Calculated properties

Within r2SCANh, BaCdO2 [R-3m] is found to have a theoretical least direct gap of 3.62 eV, a density of 7.11 g/cm³ and an energy above competing phases of 138 meV/atom. Mn2FeCr3O8 [R-3m, No. 166] was studied in r2SCAN+U, where its volume equals 10.8 Å³/atom. Within r2SCAN+U, MnTiF7 [C2/c, No. 15] is found to have an energy of formation of -3.17 eV/atom. Within r²SCAN, NaGdO2 [I41/amd] is found to have a largest atomic moment of 6.86 μB, a magnetisation of 0.00 T and a lead of parallel spins over the best other order of -6 meV per magnetic atom. Be13Sb [Fm-3c, No. 226] was studied in r2SCAN+rVV10, where its volume equals 9.6 Å³/atom. KLiS [P213, No. 198] was studied in r²SCAN, where its volume equals 23.7 Å³/atom. Within r2SCAN+U, LaMn2NF4 [I41/a] is found to have a density of 4.94 g/cm³ and an energy above competing phases of 250 meV/atom. Tl2Co2Te2Cl [Cmmm, No. 65] was studied in r2SCAN+rVV10, where its largest atomic moment equals 1.93 μB, its magnetisation equals 0.00 T and its lead of parallel spins over the best other order equals -29 meV per magnetic atom. Within r2SCAN+rVV10, Ba2SbCl [Fm-3m] is found to have an energy of formation of -1.90 eV/atom. Tm2Sc3S5 [R-3m] was studied in PBE, where its density equals 5.63 g/cm³, its energy above competing phases equals 3 meV/atom and its states at Fermi level equals 0.53 per eV per atom. Within r2SCAN+U, Na2NiF4 [P21/c, No. 14] is found to have an energy of formation of -2.69 eV/atom. Ge2As2Te5 [P-3m1, No. 164] was studied in r2SCAN+rVV10, where its density equals 6.31 g/cm³, its energy above competing phases equals 30 meV/atom and its cohesive energy equals 2.98 eV/atom. When it is measured, the density is 6.3 g/cm³ (trigonal, X-ray density). BiCoTe [P213, No. 198] was studied in r²SCAN, where its volume equals 21.6 Å³/atom. lithium iron phosphate (LiFePO4) [P4/n, No. 85] was studied in r2SCAN+U+rVV10, where its net moment equals 0.00 μB/atom. Experiment gives LiFePO4 (orthorhombic olivine, Pnma) a saturation moment per atom of 0.6286 μB (single crystal, in a saturating field, 5 K, pulsed-field magnetization). Within r2SCAN+rVV10, GeSi3As [P-3m1, No. 164] is found to have an energy of formation of -0.01 eV/atom. Within r²SCAN, MnU2O2Te2 [P-4m2] is found to have a largest atomic moment of 4.20 μB, a magnetisation of 0.00 T and a lead of parallel spins over the best other order of -51 meV per magnetic atom. ZnAl2SiP4 [Pc, No. 7] was studied in r²SCAN, where its energy of formation equals -0.56 eV/atom. antimony pentoxide (Sb2O5) [Ima2, No. 46] was studied in r²SCAN, where its volume equals 16.8 Å³/atom. Measurements on Sb2O5 (C2/c) find a volume of 11.37 Å³/atom (diffraction). CsAc2CuSe4 [Cmcm, No. 63] (share: 17) was studied in r2SCAN0 with 17% exact exchange, where its band gap by r2SCAN0 with 17% exact exchange equals 2.41 eV. Within PBE, MnAlSi [P4/nmm, No. 129] is found to have an energy of formation of -0.41 eV/atom. Within r²SCAN, ScTi2Se4 [Cmmm, No. 65] is found to have an energy of formation of -1.48 eV/atom. Within r²SCAN, TaNS [P4/nmm, No. 129] is found to have an energy of formation of -1.03 eV/atom. Within HSE06, VO [Pmmn] is found to have a theoretical least direct gap of 3.59 eV. Within r2SCAN+rVV10, MgSi(OH)6 [P1, No. 1] is found to have a density of 2.71 g/cm³, an energy above competing phases of 36 meV/atom and a cohesive energy of 4.47 eV/atom. Na4Cr3O6 [R-3m, No. 166] was studied in r²SCAN, where its largest atomic moment equals 2.43 μB, its magnetisation equals 0.00 T, its size of the spin polarisation at Fermi level equals 0.0 % and its lead of parallel spins over the best other order equals -22 meV per magnetic atom. Pu3Hf6C5 [R-3m, No. 166] was studied in PBE, where its theoretical band gap equals 0.00 eV. Within r2SCAN+rVV10, α-gold monoselenide is found to have a density of 9.69 g/cm³, an energy above competing phases of -51 meV/atom and a cohesive energy of 3.34 eV/atom. CuBS2 [C222, No. 21] was studied in PBEsol, where its energy of formation equals -0.39 eV/atom. Within PBE, Mn3Pd2O8 [C2/m, No. 12] is found to have a largest atomic moment of 2.33 μB, a magnetisation of 0.00 T and a lead of parallel spins over the best other order of -74 meV per magnetic atom. Within r²SCAN, La3Pt2Ge5 [Cmcm, No. 63] is found to have an energy of formation of -0.99 eV/atom. Within r2SCAN+rVV10, Cs2ThSe3 [C2/m] is found to have an energy to give off solid Se of 3.43 eV per Se atom and a mass that the first step gives off as Se of 9.0 %. L10 PtZn [P4/mmm] was studied in r²SCAN, where its energy of formation equals -0.63 eV/atom.